r²SCAN run on monoclinic CrKO2 [C2/m] finished: magnetic moment per atom = 0.00 μB/atom
GGA-PBEsol run on LiNbO3-type MgSiO3, uniaxial strain ε = -1.6% along [1-100] finished: atomic volume = 8.4 Å³/atom; vs experiment: unstrained MgSiO3 (Pbca): volume 10.39 Å³/atom (diffraction)
revTPSS run on tetragonal ThGe2 [I41/amd], ε_biax = -0.75% in the (001) plane finished: mean density of states in a window of roughly ±0.2 eV centred on EF = 0.505 states/eV per atom
LDA run on SiF4, two-dimensional structure finished: CBM depth below vacuum = 3.78 eV